crystal & symmetry & system & measured & functional & remark & result \\
\hline
GdAgGe & P$\bar{6}$2m, No. 189 & - & - & PBE+D3 & - & energy of formation -0.70 eV per atom \\
IrGe & Pnma, No. 62 & - & volume 15.37 Å³/atom (diffraction) & PBE+D3 & - & volume 15.5 Å³ per atom \\
NaCrSi$_{2}$O$_{6}$ & C2/c, No. 15 & - & - & HSE06+D3 & - & calculated least direct gap 5.09 eV \\
Mn$_{2}$Mo$_{3}$O$_{8}$ & P6$_{3}$mc, No. 186 & r2SCAN+U relaxed structure & - & PBEsol with its own U and V & - & calculated band gap 2.89 eV \\
hexagonal Pd2Ge & P-62m & - & a = 6.712, c = 3.408 Å (Fe2P type) & r2SCANh & - & lattice constant a 6.635 Å; lattice constant c 3.521 Å \\
rutile-type CoF$_{2}$ & - & - & shear modulus 39.22 GPa (rutile, 298 K, Hill average from single-crystal elastic constants, resonance), Poisson's ratio 0.347 (rutile, 298 K, Hill average from single-crystal elastic constants, ultrasonic pulse) & vdW-DF-cx & - & isotropic shear modulus 34.9 GPa; isotropic Young's modulus 94.7 GPa; isotropic Poisson's ratio 0.357; elastic constant C11 124 GPa; elastic constant C12 99.4 GPa; elastic constant C13 91.3 GPa \\
hexagonal YMnO$_{3}$ & P6$_{3}$cm, No. 185 & - & optical gap 1.28 eV (hexagonal, single crystal, 298 K, absorption edge) & HSE06+D3 & - & calculated least direct gap 2.68 eV \\
anatase (TiO$_{2}$) & - & - & - & r2SCAN+rVV10 & the highest of several in any direction & LO phonon at Γ 870 cm⁻¹ \\
RbCuZrS$_{3}$ & Cmcm, No. 63 & - & band gap 1.44 eV (diffuse reflectance) & vdW-DF3-opt2 & - & calculated band gap 0.60 eV \\
Ca3Al2Si3O12 & Ia-3d & - & - & PBE0 & - & electronic permittivity 2.97 \\
Rb$_{2}$Cu$_{2}$TiS$_{4}$ & P4$_{2}$/mcm, No. 132 & structure from r2SCAN relaxation & band gap 2.19 eV (optical absorption) & r2SCAN with independent particles and HSE06's gap, where absorption reaches 1 per μm & by direct transitions alone, 0.44 eV above the indirect gap & calculated optical gap 3.07 eV \\
RbFeMo$_{2}$O$_{8}$ & P$\bar{3}$m1, No. 164 & - & - & rVV10 & - & energy of formation -2.02 eV per atom \\
GdRu$_{2}$ & P6$_{3}$/mmc, No. 194 & - & saturation moment per atom 2.1 μB (MgZn2 type, 0 K) & r2SCAN+rVV10 & - & net moment 2.11 μB per atom \\
BaHgS$_{2}$ & Pmc2$_{1}$, No. 26 & - & volume 27.86 Å³/atom (296 K, diffraction) & r2SCAN+D3 & - & volume 27.8 Å³ per atom \\
Cr$_{2}$AlC MAX phase & P6$_{3}$/mmc, No. 194 & - & - & r2SCAN+D3 & - & energy of formation -0.14 eV per atom \\
Nb$_{3}$Ir & Pm$\bar{3}$n, No. 223 & - & - & BEEF-vdW & - & energy of formation -0.42 eV per atom \\
A-type Ce$_{2}$O$_{3}$ & - & - & a = 3.888, c = 6.062 Å (hexagonal) & r2SCANh & - & lattice constant a 3.870 Å; lattice constant c 6.072 Å \\
FeGe$_{2}$ & I4/mcm, No. 140 & - & - & DFT (PBE) & in its own antiferromagnetic order & net moment 0.00 μB per atom \\
AgBiP$_{2}$S$_{6}$ & P$\bar{1}$, No. 2 & - & band gap 1.7 eV (powder, 295 K, diffuse reflectance) & HSE06+D3 & - & calculated band gap 1.96 eV \\
MnWO4 & P2/c & - & a = 4.83, b = 5.76, c = 4.994 Å (X-ray diffraction, on the paper's own axes) & optB86b-vdW & - & lattice constant a 4.739 Å; lattice constant b 5.737 Å; lattice constant c 4.995 Å; cell angle β 91.06 degrees \\
Li$_{2}$ZnGe & F$\bar{4}$3m, No. 216 & - & volume 14.28 Å³/atom (diffraction) & PBE0 & - & volume 14.3 Å³ per atom \\
chalcopyrite CdGeAs$_{2}$ & - & - & bulk modulus 70 GPa & PBE0 & - & bulk modulus 63 GPa \\
KEuPSe$_{4}$ & P2$_{1}$/m, No. 11 & - & - & DFT (LDA) & - & energy of formation -0.98 eV per atom \\
Nb$_{4}$AlC$_{3}$ MAX phase & - & - & - & r2SCAN+D4 & - & elastic constant C33 367 GPa; elastic constant C44 171 GPa; elastic constant C66 159 GPa \\